Simulation summary

Ag3Cu3Pt (space group Cmcm), +1% biaxial strain in the (100) plane | PET-OMat-S (machine-learned potential) | volume 15.0 Å³ per atom
InGaMgSe4 (space group R3m) | DFT-PBEsol | shear modulus (Hill average) 16.00 GPa | Young's modulus (Hill average) 42.88 GPa | elastic constant C11 76.26 GPa | elastic constant C12 36.86 GPa | elastic constant C13 29.56 GPa | elastic constant C33 60.97 GPa
YZn₂In (space group Cmcm) | DFT-PBEsol | density of states within about 0.2 eV of the Fermi level 0.335 states/eV per atom
rutile TaO2 (space group P42/mnm) | RPA@r2SCAN | formation energy -2.71 eV per atom
MgLa₂Li₃Al₄ (space group P4̄m2), at the lattice parameters of MgLa₂Zn₃Al₄ | DFT-r2SCAN | density of states within about 0.2 eV of the Fermi level 0.812 states/eV per atom
Mn₁₅Co (space group Cmmm) | DFT-PBEsol (remark: doubtful) | bulk modulus 121 GPa
Fe₅Co₃ (space group I4/mmm) | PBEsol+DMFT | largest lasting moment of a d shell in the paramagnet 2.266 μB | largest instantaneous moment of a d shell 2.593 μB
YAuTe₂ (space group R3̄m) | MS0 | calculated band gap 0.00 eV
C₇H₄F₂Se (space group P2₁/m) | PBEsol+D3(BJ) (remark: doubtful) | electron effective mass 1.59 electron masses
Y2FeMoCSi2 (space group Cm) | DFT-r2SCAN | volume 16.5 Å³ per atom
SrSnHf₂O₆ (space group P4/mmm) | DFT-r2SCAN | density 7.908 g/cm³ | mean distance to the nearest neighbour 2.220 Å | lattice constant a 4.105 Å | lattice constant c 8.215 Å | mean distance from the Sn site to its 12 nearest neighbours 2.921 Å
LaCeNi₂Bi₂ (space group P4̄m2) | DFT-r2SCAN | magnetic moment 0.16 μB per atom
Mg₇Zn (space group P6̄m2), -1% [11̄00] uniaxial strain | BEEF-vdW | volume 21.6 Å³ per atom
La₁₂Zn₃Al (space group P4/mmm) | DFT-r2SCAN | lattice constant a 4.963 Å | lattice constant c 19.79 Å | density 6.441 g/cm³ | mean distance to the nearest neighbour 3.491 Å
FeTi₂Te₄ (space group C2/m) | DFT-r2SCAN | elastic Debye temperature 305.1 K
CsCl-type NiMn, +1% [001] uniaxial strain | WC | magnetic moment 2.14 μB per atom
MgCdSSe (space group R3m), -0.75% [0001] uniaxial strain | DD-r2SCANH | calculated band gap 2.91 eV
CsZnP (space group P-6m2), -0.8% uniaxial strain along [1-100] | r2SCAN+D3(BJ) | hole mass (harmonic mean over directions) 0.284 m_e | energy relative to the unstrained cell 0.546 meV/atom | uniaxial stress, positive in tension -0.774 GPa
SrAu₅ (space group P6/mmm) | PBEsol+SOC (remark: doubtful) | density of states within about 0.2 eV of the Fermi level 0.382 states/eV per atom
YCu₂BiO₂Se₂ (space group Cmm2), ordered P4mm structure | DFT-HSE06 | lattice constant a 3.890 Å | lattice constant c 8.896 Å | density 7.586 g/cm³ | mean distance to the nearest neighbour 2.384 Å
I₂Br (space group C2), -1% [100] uniaxial strain | PBEsol+D3(BJ) (remark: doubtful) | hole mass (harmonic mean over directions) 0.967 m_e
GeCl₃F₃Si (space group C2/m), under 1 GPa | HSE06+D3 | lattice constant a 12.85 Å | lattice constant b 9.341 Å | lattice constant c 5.956 Å | density 2.458 g/cm³ | mean distance to the nearest neighbour 1.859 Å | shortest distance from Si to its first shell of neighbours 2.001 Å
MoCl₃ (molybdenum trichloride) (space group Pm3̄m) | DFT-r2SCAN | volume 27.2 Å³ per atom; vs measured: MoCl3 (C2/c): volume = 22.32 Å³/atom (diffraction)
TiSHCl (space group R3m), -1.6% isotropic strain within the (0001) plane | HSE06+D3 | lattice constant a 3.188 Å | lattice constant c 19.31 Å | density 3.410 g/cm³ | mean distance to the nearest neighbour 2.146 Å | shortest distance from Ti to its first shell of neighbours 1.841 Å | longest distance from Ti to its first shell of neighbours 1.841 Å
SrMgZn₂Ga₂ (space group P3̄m1) | DFT-r2SCAN | formation energy -0.34 eV per atom
Sr₃Mg₃In₂Ga (space group P6̄2m) | PET-OMAD-S (machine-learned potential) | bulk modulus 32 GPa
IrPtAg2Al4 (space group P4mm), +3% uniaxial strain along [100], other dimensions held | DFT-PBEsol | density of states within about 0.2 eV of the Fermi level 0.317 states/eV per atom | energy relative to the unstrained cell 7.675 meV/atom | uniaxial stress, positive in tension 4.884 GPa
SmLiO₂ (space group R3̄m) | MACE-MPA-0 (machine-learned potential) | bulk modulus 93 GPa
Zr₂GeC MAX phase | PET-MAD-S 1.6 (machine-learned potential) | volume 16.6 Å³ per atom
AlGeTe₃ (space group P3̄1m) | r2SCAN+rVV10 | formation energy -0.29 eV per atom
Ta₃PdAu₂Zn₆ (space group Cmmm) | DFT-r2SCAN | elastic Debye temperature 279.1 K
K₃In₂Br₅ (space group I4/mmm) | PET-OMat-S (machine-learned potential) | shear modulus (Hill average) 7.00 GPa | Young's modulus (Hill average) 18.17 GPa | elastic constant C11 23.92 GPa | elastic constant C12 15.05 GPa | elastic constant C13 6.02 GPa | elastic constant C33 33.31 GPa